Simulation summary

CsNaBi3 (Fmmm) by r2SCAN → enthalpy of formation -0.29 eV/atom
CsCuBr3 (#194) by MACE-MPA-0 (machine-learned potential) → enthalpy of formation -1.04 eV/atom
BiGaCl6 (R-3) by PBEsol → enthalpy of formation -1.04 eV/atom
BaSr2S3 (#12) by HSE06 → enthalpy of formation -2.32 eV/atom
FeMnCo2Ni8 (#162) by PBEsol → enthalpy of formation -0.01 eV/atom
ReSSe (#8) by rev-vdW-DF2 → enthalpy of formation -0.33 eV/atom
PdS2I6 (#2) by N12 (remark: doubtful: it includes the strain energy of another functional's geometry) → enthalpy of formation 0.02 eV/atom
PbHg2Zn2Se5 (#160) by r2SCAN → enthalpy of formation -0.48 eV/atom
Cd4SSe2Te (#121) by SCAN+rVV10 → enthalpy of formation -0.63 eV/atom
Al4NP2Sb (#156) by AM05 (remark: doubtful: it includes the strain energy of another functional's geometry) → enthalpy of formation -0.31 eV/atom
Mg2Pb2S3Se (#35) by HSE06 → enthalpy of formation -0.87 eV/atom
VNi (#221) by r2SCAN → enthalpy of formation -0.05 eV/atom
BiTe (P4/mmm) by MS1 → enthalpy of formation -0.06 eV/atom; vs measured: BiTe (P-3m1): formation enthalpy = -0.1762 eV/atom (298 K, EMF of concentration cells)
IrPd2 (#139) by PET-OMat-S (machine-learned potential) → enthalpy of formation 0.11 eV/atom
CaLa2TiO6 (R-3) by r2SCAN → enthalpy of formation -3.61 eV/atom
Al6C3N2 (#166) by MACE-MPA-0 (machine-learned potential) → enthalpy of formation -0.54 eV/atom
Y2TaNbSn2 (#115) by r2SCAN → enthalpy of formation -0.50 eV/atom
N2S3O2 (#15) by rev-vdW-DF2 → enthalpy of formation -0.27 eV/atom
Cr3Co4 (#139) by r2SCAN → enthalpy of formation 0.24 eV/atom
Cd6SSe2Te3 (Pm) by PBEsol → enthalpy of formation -0.46 eV/atom
In2Al2PSb3 (#115) by r2SCAN → enthalpy of formation -0.26 eV/atom
Fe3CoPdNi (P4mm) by rMS-RPBEl (remark: doubtful: it includes the strain energy of another functional's geometry) → enthalpy of formation -0.04 eV/atom
NbPt2Se4Te2 (#8) by rev-vdW-DF2 → enthalpy of formation -0.44 eV/atom
IrAsTe (Pmn21) by RPA@r2SCAN → enthalpy of formation -0.48 eV/atom
Rb3CoH6 (Fm-3m) by PBEsol → enthalpy of formation -0.25 eV/atom
Mg2HgZnTe4 (P3m1) by mBEEF → enthalpy of formation -0.69 eV/atom
6H-SiC (P63mc), started as P63mc by HSE06 (remark: doubtful: it includes the strain energy of another functional's geometry) → enthalpy of formation -0.31 eV/atom; vs measured: formation enthalpy = -65.2 kJ/mol (6H, 298 K)
Ca2Ni4AgP3 (P-4m2) by r2SCAN+rVV10 → enthalpy of formation -0.68 eV/atom
KInCl3 (#148) by N12 → enthalpy of formation -1.36 eV/atom
Mg4SSe2Te (#40) by PET-OMat-S (machine-learned potential) → enthalpy of formation -1.17 eV/atom
Ti3Au5 (#123) by rSCAN (remark: doubtful: it includes the strain energy of another functional's geometry) → enthalpy of formation -0.44 eV/atom
MAX-phase Nb2GaC by PET-OMat-S (machine-learned potential) → enthalpy of formation -0.55 eV/atom